Simulation summary

Task: estimate the PBE0@PBE result for trigonal lanthanum lutetium oxide (P3m1) (under 16 GPa).
Answer: calculated direct gap E_g,dir 7.267 eV
When LaLuO3 (Pnma) is measured, the optical gap is 5.6 eV (at an unstated temperature, on a single crystal).

Q: What does PBE+U give for rhombohedral Cs₂RbFe₃F₉ (R-3m)?
A: The maximum local spin moment is 3.770 Bohr magnetons.